Simulation summary

[HISS] monoclinic CdBi₂O₄ in No. 12: calculated VBM–CBM gap = 3.07 eV
[HSE06 hybrid DFT] monoclinic Sn₂Nb₂O₇ in No. 12: calculated VBM–CBM gap = 2.48 eV [measured: Sn2Nb2O7 (pyrochlore, cubic, Fd-3m): band gap = 2.22 eV (powder, UV-vis diffuse reflectance)]